In the lab, ZnS (P63mc) shows a band gap of 3.91 eV (2H, 2 K, gap at Gamma). GW (G0W0@PBE) predicts that wurtzite ZnS (P63mc) has a calculated band gap of 3.22 eV.
GGA-PBE gives Al1 O3 Y1 (#12) a calculated band gap of 4.01 eV.
PBE0@PBE predicts that Cd2 S1 Se1 (#115) (+2% uniaxial strain along [100], other dimensions held) has a calculated band gap of 2.27 eV.
Experimentally, unstrained CdTe (sphalerite, F-43m) has a band gap of 1.5 eV (at Γ). revPBE gives zinc-blende CdTe (F-43m) (+1.2% uniaxial strain along [110]) a calculated band gap of 0.74 eV.
HSE06@PBE gives SrCaGaTaO6 (I-4) a calculated band gap of 6.12 eV.
In the lab, RbI (rocksalt, Fm-3m) shows a band gap of 6.1 eV. GGA-PBE gives CsCl-type RbI a calculated band gap of 3.44 eV.
HSE gives Bi1 Ga2 In1 O6 (#164) a calculated band gap of 2.08 eV.
GW (G0W0@PBEsol) gives ZnSiN2 (R3m) a calculated band gap of 1.79 eV.
LDA gives S1 Se1 Zn2 (#156) a calculated band gap of 1.36 eV.
r²SCAN gives pre-perovskite PbTiO3 (I4/m) a calculated band gap of 2.55 eV.
LDA predicts that Hf2 S1 Se2 Te1 (#156) has a calculated band gap of 0.00 eV.
GGA-PBEsol gives a two-dimensional structure of Nb2 Pd1 S6 (+2.4% biaxial strain in its plane) a calculated band gap of 0.00 eV.
In experiments on unstrained Ge1 Mg1 O3 (Pbca), the optical gap is 5.68 eV (polycrystal, 295 K, diffuse reflectance). HSE06@PBE predicts that Ge1 Mg1 O3 (#12) (-1.5% biaxial strain in the (001) plane) has a calculated band gap of 4.60 eV.
GGA-PBEsol predicts that Br3 Cs1 Sr1 (#62) (-1.5% uniaxial strain along [010]) has a calculated band gap of 4.60 eV.
vdW-DF2 gives Ga1 S8 W4 (#216) (+1.5% biaxial strain in the (001) plane) a calculated band gap of 0.00 eV.
GGA-PBE predicts that Hf1 Li5 P3 (#15) (-1.6% biaxial strain in the (001) plane) has a calculated band gap of 1.03 eV.
HSE06@PBE predicts that a sheet of HfS2 has a calculated band gap of 2.28 eV.
When Si3N4 (amorphous) is measured, the band gap is 5.0 eV (298 K). PBE0 gives willemite-II Si₃N₄ a calculated band gap of 6.28 eV.
In the lab, GeO2 (P42/mnm) shows a band gap of 4.68 eV (rutile). GW (G0W0@PBEsol) predicts that rutile GeO2 (P42/mnm) has a calculated band gap of 3.09 eV.
GGA-PBEsol gives Mg4S3Te (P3m1) a calculated band gap of 1.31 eV.
HSE03 gives Al1 As1 Cl1 Cu1 (#160) (+2.4% biaxial strain in the (0001) plane, other dimensions held) a calculated band gap of 2.14 eV.
GGA-PBE predicts that Co1 Ni1 Si2 (#123) (on the lattice of RuCoSi2) has a calculated band gap of 0.00 eV.
PBE+D3(BJ) predicts that SnZr3S2Se6 (Pm) has a calculated band gap of 0.00 eV.
In the lab, SiSe2 (phase not stated) shows a band gap of 2.4 eV. PBEsol+D3 gives orthorhombic SiSe₂ a calculated band gap of 1.33 eV.
Experimentally, Ga2O3 (R-3c) has a band gap of 5.1 eV (α, corundum). HSE06@PBE predicts that α-Ga₂O₃ (#167) has a calculated band gap of 4.39 eV.
optB86b-vdW predicts that C1 Ge2 Si1 (#115) (-1% biaxial strain in the (100) plane) has a calculated band gap of 0.00 eV.
PBE0 predicts that C2 Si1 Zr1 (#160) (+1.5% biaxial strain in the (0001) plane) has a calculated band gap of 2.51 eV.
GGA-PBEsol predicts that C1 Hf2 Si1 (#59) (at 3 GPa) has a calculated band gap of 0.00 eV.
vdW-DF-cx predicts that WMoSTe3 (Pmc21) (+1% biaxial strain in the (001) plane) has a calculated band gap of 0.53 eV.
HSE06@PBE gives Ge3 Si1 (#160) a calculated band gap of 0.78 eV.
HSE03 gives Cd1 Cs1 F3 (#221) (on the lattice of CsMgF3) a calculated band gap of 5.52 eV.
LDA gives Bi1 S4 V1 (#10) (+0.75% uniaxial strain along [010]) a calculated band gap of 0.00 eV.